Calculated properties

Compound & Space group & Functional & Result & expt. \\
\hline
Ba2 Mg1 Np1 S5 & Cmc2_1, #36 & r²SCAN+rVV10 & computed energy gap 1.38 eV & - \\
Ca3 Cu4 Zn4 & I-43m, #217 & r2SCAN & atomic volume 18.9 A^3/atom & - \\
Cu4 La1 & I4/mmm, #139 & r2SCAN & computed energy gap 0.00 eV & - \\
Ag2 Ga1 Pd1 Sc4 & R-3m, #166 & r2SCAN & Ga 4s electron count per atom (filled states) 1.3; mean energy of the filled gallium 4s states measured from the Fermi level -6.51 eV; Ga 4p electron count per atom (filled states) 2.9; mean energy of the filled gallium 4p states measured from the Fermi level -2.23 eV & - \\
Ir1 Y1 Zn1 & Cmcm, #63 & r2SCAN & mean atoms-in-molecules (AIM) charge on Y 1.68 e; mean atoms-in-molecules (AIM) charge on Ir -1.75 e; mean atoms-in-molecules (AIM) charge on Zn 0.08 e & - \\
Ni2 Y2 Zr3 & C2/m, #12 & r2SCAN & elastic constant C46 -4.8 GPa & - \\
ScHf2Fe9 & R-3m & r2SCAN & nearest-neighbour Fe–Fe distance 2.44 Å; shortest Hf–Fe bond length 2.84 Å; shortest Sc–Fe bond length 2.86 Å & - \\
V5W2Al & I4/mmm & r2SCAN & Vzz at the W nucleus 10.4 ×10²¹ V/m²; η of the EFG at W 0.38; Vzz at the Al nucleus -0.08 ×10²¹ V/m²; η of the EFG at Al 0.00; magnitude of e²qQ/h at the Al site 0.288 MHz; highest zero-field quadrupole resonance frequency of the Al nuclei 0.086 MHz & - \\
Ca1 Sc5 Se6 & C2/m, #12 & r2SCAN & reflectance at 450 nm 8 %; reflectance at 550 nm 19 %; reflectance at 633 nm 51 %; reflectance at 650 nm 55 % & - \\
Cr2Co5Ni4 & C2/m & r2SCAN & computed energy gap 0.00 eV & - \\
double perovskite Sr2InReO6 & - & r2SCAN & Re magnetic moment 0.91 Bohr magnetons & - \\
C26H28CoN6O8 & P-1, #2 & r²SCAN+rVV10 & net magnetization 0.04 μB/atom & - \\
Na2 O2 Ra2 S4 U1 & P-1, #2 & r2SCAN & computed energy gap 1.44 eV & - \\
Hf1 Mn1 Ni6 & P6_3/mmc, #194 & r2SCAN & ωp 3.61 eV; root-mean-square Fermi velocity 3.00 ×10⁵ m/s; ρλ 13.6 ×10⁻¹⁶ Ω m²; minimum plasma frequency 3.43 eV; maximum plasma energy ħω_p 3.94 eV; best-axis ρλ 12.0 ×10⁻¹⁶ Ω m² & - \\
Ge1 Mn1 Y1 & P4/nmm, #129 & r2SCAN & atomic volume 20.0 A^3/atom & Ge1 Mn1 Y1 (Pnma): volume = 19.69 Å³/atom (diffraction) \\
Ba1 S4 Sb2 & Cmcm, #63 & r²SCAN+rVV10 & elastic constant C11 108 GPa; elastic constant C12 46.0 GPa; elastic constant C13 38.0 GPa; elastic constant C22 77.0 GPa; elastic constant C23 55.5 GPa; elastic constant C33 87.3 GPa & - \\
Ba1 Cr1 O4 & Cmcm, #63 & r2SCAN & ΔEf -2.55 eV/atom & Ba1 Cr1 O4 (Pnma): formation enthalpy = -1428 kJ/mol (298 K) \\
Ga1 Pt1 Ti6 & Pm-3, #200 & r2SCAN & imaginary part of the interband dielectric function at 3 eV 12; imaginary part of the interband dielectric function at 5 eV 11 & - \\
Cs2TaBr5Cl & I4mm & r²SCAN+rVV10 & electron band mass 1.90 mₑ & - \\
Mg(ClO3)2·2H2O & P2_1/c, #14 & r²SCAN+rVV10 & bandgap pressure coefficient αP -78.7 meV/GPa; computed band gap volume deformation potential 1.89 eV; computed aV (lowest direct gap) 1.70 eV; K 24.1 GPa & - \\
Mg1 S4 Sc8 & I4/m, #87 & r2SCAN & electronic DOS at the Fermi energy 0.63 per eV per atom & - \\
CePt2In7 & I4/mmm & r2SCAN & absolute local spin moment on Ce including SOC 0.93 Bohr magnetons & - \\
Na1 Se8 V5 & Cm, #8 & HSE06 & computed energy gap 0.88 eV & - \\
Rb3Pb2PuS6 & C2/m & r²SCAN+rVV10 & distance to the convex hull 3 meV per atom; cohesive energy (E_coh) 3.82 eV/atom; density ρ 5.33 g/cm3; ΔEf with SOC -1.228 eV/atom & - \\
Y2Zn2Al3 & Cmcm & r2SCAN & product of resistivity and electron mean free path along the least favourable axis 42.9 ×10⁻¹⁶ Ω m² & - \\
Ba1 In1 O6 Sr1 W1 & C2/c, #15 & r²SCAN+U & shortest W–O bond length 1.91 Å; shortest In–O bond length 2.15 Å; shortest Sr–O bond length 2.60 Å; shortest Ba–O bond length 2.78 Å & - \\
Mo1 Nb1 Ti1 Zn1 & P4mm, #99 & r2SCAN & average interband ε₂ between 800 and 2500 nm 41 & - \\
B6 C3 Th2 Y1 & P6/mmm, #191 & r2SCAN & volume-normalized absorption cross section of a small nanosphere in water (400–700 nm) 17 μm²/μm³; volume-normalized absorption cross section of a small nanosphere in water (700–1350 nm) 9.0 μm²/μm³ & - \\
Br8 Cd2 Cs3 Tl1 & P-3m1, #164 & r²SCAN+rVV10 & shortest Cd–Br bond length 2.52 Å; shortest Tl–Br bond length 3.11 Å; shortest Cs–Br bond length 3.43 Å & - \\
Be1 F6 In1 K1 & P2_1/m, #11 & r2SCAN & average Bader volume per K atom 17.8 Å^3; average Bader volume per Be atom 1.3 Å^3; average Bader volume per In atom 10.5 Å^3; average Bader volume per F atom 13.3 Å^3 & - \\
Ag3 La4 Pt1 & Pmm2, #25 & r2SCAN & imaginary part of the interband dielectric function at 3 eV 7.6; imaginary part of the interband dielectric function at 5 eV 5.0 & - \\
Se1 Zr2 & P4/nmm, #129 & r2SCAN & reflectance at 450 nm 45 %; reflectance at 550 nm 49 %; reflectance at 633 nm 47 %; reflectance at 650 nm 46 % & - \\